willemite-II trisilicon tetranitride by GLLB-SC => average electron effective mass 0.67 m₀ [experiment: Si3N4 (amorphous): electron mass = 0.5 m_e (film, approximate value)]
beta-titanium(III) bromide by PBE+D3(BJ) => net magnetic moment μ 0.07 μ_B/atom
AlWZrC in P3m1, trigonal, 33% unlike-species pairs, P3m1 ordering by SevenNet-l3i5 (machine-learned potential) => G_H 55.90 GPa, E_Hill 147.3 GPa, frequency of the highest optical mode at Γ in the computed cell 587.6 cm^-1, relative energy E_rel (reference: P-6m2 ordering) 13.87 meV/atom, Poisson's ratio (Hill) 0.317, polycrystalline longitudinal sound velocity 4.926 km/s
half-Heusler MnIrSb in F-43m, cubic by PBE => average DOS within approximately ±0.2 eV of the Fermi level 0.574 states/eV per atom, Fermi velocity averaged over the Fermi surface 4.240 10⁵ m/s, spin polarisation in the vicinity of the Fermi level 24.48 %, maximum site-projected spin moment 3.923 Bohr magnetons
RuMo in P-6m2, hexagonal, -2.4% (0001) biaxial strain by PBEsol => volume per atom 13.8 A^3/atom
TiAg2Cs2Te4 in P42/mcm, tetragonal by LDA (remark: doubtful) => harmonic average of the effective mass of holes over crystal directions 0.646 m₀
AlNiCu2 in Fm-3m, cubic by PBE => average DOS within approximately ±0.2 eV of the Fermi level 0.423 states/eV per atom, Fermi velocity averaged over the Fermi surface 7.802 10⁵ m/s
Mn3Co3Sn2 in Amm2 by LDA => net magnetic moment μ 1.22 μ_B/atom
SnTiPb2O6 in P4mm, tetragonal by GW (G₀W₀@PBE) => theoretical energy gap 2.44 eV
WVS2Te2, sheet, -1.5% biaxial strain in its plane by r²SCAN => net magnetic moment μ 0.13 μ_B/atom
TaSrNO2 in Pmm2, orthorhombic by PBEsol (remark: doubtful) => theoretical lowest direct bandgap 0.967 eV [experiment: TaSrNO2 (I4/mcm): band gap = 2.1 eV]
Na4H3F in P4/mmm, tetragonal by PBEsol (remark: without LO-TO splitting) => top zone-centre optical mode 895 cm^-1
B2NP in R3m, rhombohedral by PBEsol (remark: doubtful: the gap is so narrow that the bands may be crossed or inverted) => theoretical energy gap 0.07 eV
LuLaMgSe4 in I4mm, tetragonal by PBEsol => volume per atom 24.7 A^3/atom
Cd2CaSb2 in P-3m1, trigonal by LAK (remark: doubtful: it includes the strain energy of another functional's geometry) => formation energy per atom -0.50 eV/atom
4H-gold by rev-vdW-DF2 => volume per atom 17.6 A^3/atom [experiment: Au (Fm-3m): volume = 16.96 Å³/atom (diffraction)]
PdAuMg6 in P4/mmm, tetragonal by PET-OMat-S (machine-learned potential) => C44 43.63 GPa
NbWTa2P4 in P3m1, trigonal by PBEsol => formation energy per atom -0.91 eV/atom
VNb3O8 in Cmmm, orthorhombic by rSCAN => average DOS within approximately ±0.4 eV of the Fermi level 0.295 states/eV per atom, spin polarisation in the vicinity of the Fermi level 59.68 %, maximum site-projected spin moment 2.118 Bohr magnetons
CePbGa2O6 in R32, -2.25% uniaxial strain along [0001], other dimensions held by PBE => mean nearest-neighbour (NN) spacing 2.064 angstrom, shortest Ga–neighbor distance in the first coordination shell 1.972 angstrom, distance from Ga to its farthest first-shell neighbor 2.036 angstrom
InB4Sb5 in R3m, rhombohedral by MACE-MPA-0 (machine-learned potential) => C44 19.00 GPa, Poisson's ratio (Hill) 0.352, polycrystalline longitudinal sound velocity 4.475 km/s, S-wave velocity of the polycrystalline material 2.138 km/s, Debye characteristic temperature from elastic data 258.7 K
ZnO in P42/mnm, +2% uniaxial strain along [001] by PBE => a-axis lattice constant 5.572 angstrom, c-axis length 3.353 angstrom, ρ_calc 5.192 g/cm3, mean nearest-neighbour (NN) spacing 1.977 angstrom, shortest Zn–neighbor distance in the first coordination shell 1.977 angstrom, distance from Zn to its farthest first-shell neighbor 2.046 angstrom [experiment: unstrained ZnO (hexagonal (6mm), P63mc): density = 5.68 g/cm³ (single crystal)]
Sn4SrBa3O12 in Pmm2, orthorhombic, under uniaxial strain of -1.2% in the [100] direction by PBEsol => strain energy E_s 1.571 meV/atom, uniaxial stress (tension positive) -2.891 GPa
Fe6LuKO8 in R-3, rhombohedral by r²SCAN => net magnetic moment μ 0.00 μ_B/atom